Sr₂Au₃Ga₆ (P31m, #157), neutral vacant Au site (Va_Au), cell size N_atoms = 33 / r2SCAN+SOC / DOS near EF (about ±0.4 eV): 0.389 states/eV per atom
Bi2CuO4 (P4/ncc) / r²SCAN (remark: not the ground state) / DOS near EF (about ±0.4 eV): 0.025 states/eV per atom / spin polarisation in the vicinity of the Fermi level: 71.33 % / largest local magnetic moment (spin contribution): 0.632 μB; vs experiment: ordered moment 0.93 μB (for Cu, 1.5 K, neutron powder diffraction)
Zr₃Ta₅C₈ (C2/m, #12), neutral vacant Ta site (Va_Ta) (site 1 of 3), cell size N_atoms = 48 / PBEsol / DOS near EF (about ±0.4 eV): 0.268 states/eV per atom
HfFePd₆ (P6₃/mmc, #194), neutral vacant Pd site (Va_Pd) (site 1 of 2), cell size N_atoms = 32 / PBEsol / DOS near EF (about ±0.4 eV): 0.604 states/eV per atom / spin polarisation in the vicinity of the Fermi level: -29.65 % / total spin magnetic moment of the cell: 16.22 μB / largest local magnetic moment (spin contribution): 3.403 μB
mitrofanovite Pt₃Te₄ (R3̄m, #166) / optB88-vdW / DOS near EF (about ±0.4 eV): 0.371 states/eV per atom
TaCrGaC (P-6m2), neutral H interstitial, 32-atom cell / HSE06 / DOS near EF (about ±0.4 eV): 0.275 states/eV per atom / spin polarisation in the vicinity of the Fermi level: 35.67 % / total spin magnetic moment of the cell: 18.56 μB / largest local magnetic moment (spin contribution): 2.359 μB
ordered FeGe₀.₅Si₀.₅ (P4/mmm, #123), Al-on-Si substitution (Al_Si), 1 out of 8 / r2SCAN+SOC (remark: doubtful: the average over energy may be far from the value at the Fermi level itself, and can even change the other way) / DOS near EF (about ±0.4 eV): 0.219 states/eV per atom
Hf3ZrCo4Ni4Zn4 (P-43m) / r2SCAN+rVV10 / DOS near EF (about ±0.4 eV): 0.673 states/eV per atom / mixing enthalpy with respect to F4̄3m ZrCoNiZn and F4̄3m HfCoNiZn: 0.422 meV/atom